* Pt2HgS3 (P-3m1): MACE-MPA-0 (machine-learned potential) (remark: without LO-TO splitting) top optical phonon 330 cm⁻¹
* silver orthoborate (R-3c), +0.75% equibiaxial strain in (0001): PET-OMAD-S (machine-learned potential) (remark: doubtful: it relaxed to a cell whose proportions differ from the given one's by over 8%) volume 13.1 Å³ per atom [experiment: unstrained Ag3BO3 (R-3c): volume = 13.59 Å³/atom (diffraction)]